Formula, Space group, Functional, Remark, Volume [Å³/atom], expt.
orthorhombic In3GaPSb3, #25, DFT (LDA), -, 29.5, -
LaYRu6Si4, P6/mmm, DFT-PBEsol, -, 16.0, -
MnNiTe2, P-3m1, DFT-PBEsol, -, 18.9, -
monoclinic TiSnSSe3, #6, PBE+D3(BJ), -, 22.9, -
ZrTi, C2/m, DFT-PBE, -, 20.4, -
monoclinic MgSnO2, #11, DFT-PBEsol, -, 15.9, -
cubic Cd4Se3S, #215, MACE-MPA-0 (machine-learned potential), -, 29.2, -
orthorhombic TaTi3Zn2Si2, #42, DFT-PBEsol, -, 14.6, -
orthorhombic Y2Sc3In3N8, #35, DFT-PBE, -, 12.9, -
AlN, Fm-3m, DFT-PBEsol, -, 8.3, AlN (P63mc): volume 10.43 Å³/atom (diffraction)
cubic Bi3Sb, #225, PET-OMat-S (machine-learned potential), -, 30.8, -
rhombohedral GaAlP2, #160, GFN1-xTB (tight binding), -, 21.9, -
Cd3Pr, Fm-3m, MACE-MPA-0 (machine-learned potential), not the ground state, 24.6, -
monoclinic W2MoSiGe5, #5, DFT-PBE, -, 15.1, -
rhombohedral Hf2TiSe6, #148, PBE+D3(BJ), -, 23.0, -
cubic Zn3CdTe4, #215, bond-order (force field), -, 29.0, -